DFT results

Co1 Fe1 Ta10 (space group I4/mmm, no. 139); SevenNet-0 (machine-learned potential); G_H: 20.38 GPa; E_VRH: 59.17 GPa; C11: 281.9 GPa; C12: 209.5 GPa; C13: 207.2 GPa; C33: 193.8 GPa
Al1 Co2 Ga1 Mn2 Ti2 (space group P-4m2, no. 115); GGA-PBEsol; C44: 119.4 GPa; ν (Hill average): 0.280; polycrystalline longitudinal sound velocity: 6.808 km/s; shear sound speed (polycrystalline): 3.762 km/s; θ_D from elastic constants: 543.6 K
Co1 Cu1 Nb2 (space group I4/mmm, no. 139), -1.5% strain applied along the [110] axis; r²SCAN; mean strain normal to the load axis: 0.417 %
Ge3SeTe2 (space group Pmmn), +1.2% uniaxial strain along [100]; GGA-PBEsol; E(ε) − E(0): 0.847 meV/atom; uniaxial stress σ (positive in tension): 1.022 GPa
Ag3AuSe2 (space group R32); r2SCAN-L (remark: doubtful: it includes the strain energy of another functional's geometry); formation energy: -0.10 eV per atom; vs experimental value: Ag3AuSe2 (I4132): formation enthalpy = -77 kJ/mol, or -0.133 eV per atom (at 298 K, by galvanic cell measurements)
Li1 O2 Ta1 (space group P63/mmc, no. 194); GGA-PBEsol; average volume per atom: 9.4 Å³ per atom
Cd2 P2 Sr1 (space group P-3m1, no. 164); HSE06@PBE; computed E_g (direct): 1.553 eV; vs experimental value: band gap = 1.29 eV (a direct gap, at 298 K, by photoluminescence, on a powder)
Sr2Pd2Ag (space group Immm); GGA-PBEsol; lowest zone-centre optic mode frequency (negative when imaginary): 71.30 cm^-1
Mg2 Pb2 Se1 Te3 (space group P-4m2, no. 115); evGW0@r2SCAN; computed band-gap energy: 1.12 eV
As1 I1 Te1 (space group P3m1, no. 156); HSE06+D3; computed E_g (direct): 1.595 eV; G_H: 14.73 GPa; E_VRH: 35.78 GPa; C11: 70.47 GPa; C12: 16.80 GPa; C13: 7.40 GPa
Nb3 Ru4 Ti1 (space group I4/mmm, no. 139); GGA-PBEsol; formation energy: -0.33 eV per atom
Co4Rh (space group I4/m); PBEsol+SOC; density of states N(E) averaged over approximately E_F ± 0.2 eV: 1.325 states/eV per atom; highest spin magnetic moment among all atomic sites: 1.697 μ_B; largest magnitude of the atomic orbital moment μ_L: 0.075 μ_B
Re7Fe (space group Fm-3m); PBEsol+DMFT; largest persistent d-electron local moment in the paramagnet: 0.637 μ_B; maximum instantaneous local moment of a d shell: 1.908 μ_B; m*/m_band: 1.231
Ag1 Al1 Pb1 S4 (space group C2, no. 5); rSCAN; electron effective mass: 0.27 m_e
Y2Mn2Ga2C (space group C2/m); GGA-PBEsol; formation energy: -0.48 eV per atom
MnCo2Al (space group Fm-3m); mBEEF (remark: doubtful: the average over energy may be far from the value at the Fermi level itself, and can even change the other way); density of states N(E) averaged over approximately E_F ± 0.4 eV: 0.764 states/eV per atom
Hf1 Pd4 Sb4 Ti2 (space group Ama2, no. 40); GGA-PBEsol (remark: doubtful); orientationally averaged effective hole mass (harmonic average): 0.605 m_e
C10H10F6IN2P (space group C2/m, no. 12), -1% biaxial strain parallel to (100); rVV10; computed band-gap energy: 3.41 eV
B2 CoFe; EAM (force field); average volume per atom: 11.4 Å³ per atom; vs experimental value: volume = 11.66 Å³/atom (diffraction)
Co1 O8 Ti4 (space group C2/m, no. 12); PBEsol+DMFT; largest persistent d-electron local moment in the paramagnet: 2.853 μ_B; maximum instantaneous local moment of a d shell: 2.897 μ_B
C18H10Cl2 (space group P-1), at 2 GPa; rev-vdW-DF2; orientationally averaged effective hole mass (harmonic average): 2.311 m_e
beta-MnO2 (space group P42/mnm), +1.5% biaxial strain in the (001) plane; PBEsol+DMFT; largest persistent d-electron local moment in the paramagnet: 2.902 μ_B; maximum instantaneous local moment of a d shell: 3.108 μ_B
Na2MoF6 (space group P-31m), +1.5% biaxial strain in the (10-10) plane, other dimensions held; DFT-LDA; net spin moment: 0.22 μ_B/atom
TiCo4Ge3 (space group I4/mmm), +2.4% biaxial strain in the (001) plane, other dimensions held; GGA-PBEsol; density of states N(E) averaged over approximately E_F ± 0.2 eV: 0.836 states/eV per atom; spin polarization P close to the Fermi level: -40.96 %; highest spin magnetic moment among all atomic sites: 0.811 μ_B; E(ε) − E(0): 15.64 meV/atom; average of the two in-plane principal stresses (tension taken as positive): 8.521 GPa
O9 Si4 Sr1 (space group P-6c2, no. 188); GW (G₀W₀@PBEsol); computed band-gap energy: 6.93 eV
Cu1 Lu3 O6 (space group P-1, no. 2), +3% uniaxial deformation along [010], cell otherwise fixed; r²SCAN; computed band-gap energy: 0.65 eV
Ag4 Hg2 S1 Se1 Si2 Te6 (space group P1, no. 1); HSE; computed band-gap energy: 0.64 eV
Cd3 Hg5 S4 Se4 (space group P3m1, no. 156); GGA-PBEsol; average volume per atom: 26.8 Å³ per atom
Ga3 Np1 (space group P4/mmm, no. 123); optB86b-vdW (remark: not the ground state); net spin moment: 0.00 μ_B/atom
CdZr3O (space group Cmcm); DFT-LDA (remark: doubtful: it includes the strain energy of another functional's geometry); formation energy: -1.39 eV per atom
Co2 Ge1 Si1 (space group Cm, no. 8), -1.6% strain applied along the [001] axis; GGA-PBEsol; density of states N(E) averaged over approximately E_F ± 0.2 eV: 0.560 states/eV per atom; E(ε) − E(0): 3.248 meV/atom; uniaxial stress σ (positive in tension): -5.292 GPa
Ge1 Hf3 O1 (space group Cmcm, no. 63), -2.4% strain applied along the [100] axis; mBEEF (remark: doubtful: the k-mesh, or the interpolation on it, may be too coarse); density of states N(E) averaged over approximately E_F ± 0.2 eV: 0.289 states/eV per atom